According to mBJ, rhombohedral GeSe has a calculated band gap of 0.67 eV. Experiment gives GeSe (Pnma) a band gap of 1.13 eV (single crystal, room-temperature absorption).
According to PBEsol, TiCo2Al in P4/mmm (-4.5% uniaxial strain along [001]) has an electronic DOS in a window of about ±0.2 eV centered on the Fermi energy of 0.708 states/eV per atom, an average v_F of 2.755 10⁵ m/s, a DOS spin polarization near E_F of -1.36 %, a maximum local spin moment of 0.330 μ_B, an energy difference ΔE with respect to the unstrained lattice of 16.31 meV per atom and a σ_uniaxial (tensile > 0) of -10.24 GPa. Experimentally, unstrained TiCo2Al (Fm-3m) has an ordered moment of 0.35 μB (for Co).